HgO (space group F-43m) by SevenNet-0+D3(BJ) (machine-learned potential) -> formation energy -0.27 eV per atom; vs experiment: HgO (Pnma): formation enthalpy = -90.71 kJ/mol, or -0.4701 eV/atom (298 K, red form)
Sr2HfSnO6 (space group P4/mmm) by PBEsol -> volume 13.6 Å³ per atom
InS, 2D slab, +1.5% in-plane biaxial strain by PBEsol -> lowest optical phonon at the zone centre (negative if imaginary) 45.22 cm⁻¹
Sc2InGaN4 (space group Cmmm) by SevenNet-l3i5 (machine-learned potential) -> shear modulus (Hill average) 104.4 GPa, Young's modulus (Hill average) 263.7 GPa, Poisson's ratio (Hill average) 0.263, longitudinal speed of sound in a polycrystal 7.377 km/s, transverse speed of sound in a polycrystal 4.182 km/s, elastic Debye temperature 613.5 K
marcasite-type FeSe2 (space group Pnnm), under uniaxial strain of -1.5% in the [001] direction by HSE06 (remark: doubtful) -> theoretical band gap 1.51 eV; vs experiment: unstrained FeSe2 (Pnnm): band gap = 0.9 eV
Pt (space group Fm-3m) by GFN1-xTB (tight binding) -> elastic constant C11 196.5 GPa, elastic constant C12 192.9 GPa, elastic constant C44 -29.87 GPa; vs experiment: C11 = 346.7 GPa (single crystal, 300 K), C12 = 251 GPa (fcc), C44 = 73.4 GPa (single crystal, 300 K, inelastic X-ray scattering)
BaSrCoNiO5 (space group Pmmm), -1.5% equibiaxial strain in (100) by PBE -> magnetic moment 0.46 μB per atom
WNbS3Se (space group Pm) by PBE+D3(BJ) -> mean distance from the Nb site to its 6 nearest neighbours 2.483 Å
YScGa4N6 (space group Cm) by r²SCAN -> lattice constant a 5.822 Å, lattice constant b 10.11 Å, lattice constant c 5.222 Å, density 5.365 g/cm³, mean distance to the nearest neighbour 1.987 Å, β of the conventional cell 90.14 °
GaNbO4 (space group I-4m2) by PBE -> volume 12.8 Å³ per atom; vs experiment: GaNbO4 (C2): volume = 12.59 Å³/atom (diffraction)
SnGeSSe3, 2D slab by PBEsol -> lattice constant a 3.654 Å, lattice constant b 6.322 Å, mean distance to the nearest neighbour 2.525 Å, height between the outermost atoms 3.092 Å
bct Sn (space group I4/mmm), input structure in space group I4/mmm by WC (remark: doubtful) -> mean Fermi velocity 14.79 10⁵ m/s
CdHgTe2 (space group P3m1) by PET-OMAD-S (machine-learned potential) -> volume 34.4 Å³ per atom
PbSnF2I2 (space group P4mm) by r²SCAN -> electron effective mass 0.39 electron masses
SnPbSi6 (space group P-42m) by LDA -> volume 23.2 Å³ per atom
KLiHI (space group P4mm), +1.5% biaxial strain in the (100) plane by PET-MAD-S 1.6 (machine-learned potential) -> volume 28.3 Å³ per atom
TiSiC2 (space group R3m) by rSCAN -> electron effective mass 0.73 electron masses
Ni3Cu4 (space group C2/m) by MEAM (force field) -> volume 11.4 Å³ per atom
TaCrMoC3 (space group P3m1) by PBEsol -> density of states within about 0.2 eV of the Fermi level 0.467 states/eV per atom, spin polarisation near the Fermi level 0.06 %, largest spin moment on one atom 1.717 μB
tetradymite-type Sb2SeTe2, +2% equibiaxial strain in (0001) by r2SCAN+rVV10 -> energy relative to the unstrained cell 6.089 meV/atom, mean in-plane stress, positive in tension 1.557 GPa
Ti5SnP6 (space group C2/m) by r²SCAN -> theoretical band gap 0.00 eV
AgCu5Sn2 (space group Pm) by PBE -> formation energy 0.05 eV per atom
CuHg4As3 (space group P-6m2) by AM05 (remark: doubtful: it includes the strain energy of another functional's geometry) -> formation energy 0.21 eV per atom
FePtNi6 (space group P4/mmm), -0.5% equibiaxial strain in (110) by PBEsol -> theoretical band gap 0.00 eV
ordered In0.5Al1.5O3 (space group C2/m) by MACE-MPA-0 (machine-learned potential) -> formation energy -2.71 eV per atom
HfNbGe4 (space group F222), +1.5% equibiaxial strain in (001) by PBE -> volume 17.6 Å³ per atom
YAlO3 (space group I4/mcm) by r²SCAN (remark: doubtful) -> hole mass (harmonic mean over directions) 1.917 m_e
D019 Ti3Ga (space group P63/mmc) by PBEsol (remark: without LO-TO splitting) -> highest zone-center phonon 287 cm⁻¹
Ni2Si (space group Fm-3m) by LDA -> density of states within about 0.2 eV of the Fermi level 0.596 states/eV per atom, mean Fermi velocity 4.907 10⁵ m/s
Ni3SnO6 (space group R3) by PBE+U -> volume 10.5 Å³ per atom
LaVZn2 (space group P4/mmm) by WC (remark: not the ground state; doubtful) -> density of states within about 0.2 eV of the Fermi level 0.984 states/eV per atom
CsNi3Sn3 (space group Pmmn) by PBE -> magnetic moment 0.00 μB per atom